Q: What does PBE give for NaBaPt (space group No. 194)?
A: The volume is 29 Å3/atom.

Q: What does PBE spin-spin tensor give for NV⁻ in strained 3C-SiC (back-site Ge, ε = (−2, +2, −2)%)?
A: The spin-Hamiltonian parameter D is 1599 MHz and the transverse anisotropy parameter E is 152 MHz.

Task: estimate the VASP (PBE+U) result for an impurity atom of carbon in the GaN lattice.
Answer: energy level above the valence-band maximum (VBM) 0.8810 eV, hole capture barrier height 0.205 eV, log10(cp) -6.81 cm³/s and Cn,rad 0.485 10⁻¹³ cm³/s

Q: What does r2SCAN+rVV10 give for Rb4H3Cl (space group No. 229)?
A: The net magnetization is 0.0 μ_B/atom.

Task: estimate the r2SCAN result for BaYF5 (space group C2/c).
Answer: net magnetization 0.0 μ_B/atom

Q: What does VASP (PBE) give for 1:1:1 H/N/SiH3-terminated 3C-SiC(111) (C face, +2% strain)?
A: The grafting energy E_graft is -0.319 eV per site, the ionization potential (IP) is 5.18 eV and the Eea is 3.94 eV.

Task: estimate the r2SCAN result for the (210) surface of NbIrGe (space group Pnma).
Answer: work function φ 4.6 eV

Task: estimate the HSE06 result for AgInTe2 (space group I-42d).
Answer: calculated E_gap 1.0 eV
When it is measured, the band gap is 1.0 eV (bulk).

Q: What does r2SCAN give for Ba3Sc4O9 (space group No. 148)?
A: The calculated E_gap is 4.1 eV.

Task: estimate the PET-MAD result for the (210) surface of TiRhAs (space group Pnma).
Answer: ETS for N2 dissociation (relaxed and evaluated with an ML potential) 1.53 eV, machine learning force field (MLFF) energy of nondissociative N2 adsorption at MLFF-relaxed geometries -0.59 eV and co-adsorption energy of neighbouring N2 fragments from a machine-learning interatomic potential at its own optimised geometries -0.55 eV

Q: What does r2SCAN+rVV10 give for SrBNCl2 (space group No. 156) (remark: no self-trapped carrier was found)?
A: The EST (hole) is 0.00 eV.

Task: estimate the r2SCAN result for L12 YPt3.
Answer: heat of formation -1.1 eV per atom
Experiment gives it a formation enthalpy of -347.6 kJ/mol (direct synthesis calorimetry).

Q: What does r2SCAN+rVV10 give for AlO(OH) (space group No. 36)?
A: The net magnetization is 0.0 μ_B/atom.

Task: estimate the VASP (PBE, half hole) result for NC–Si–NH–Si–H dimers.
Answer: 2p core-level shift (CLS) of the right-hand silicon atom 0.62 eV

Q: What does r2SCAN+rVV10 give for ThP2 (space group P21/m)?
A: The net magnetization is 0.0 μ_B/atom.

Q: What does r2SCAN give for Ir3Zn (space group No. 194)?
A: The ρ is 18.92 g/cm^3, the cohesion energy is 5.64 eV per atom and the total DOS at the Fermi energy is 1.354 per eV per atom.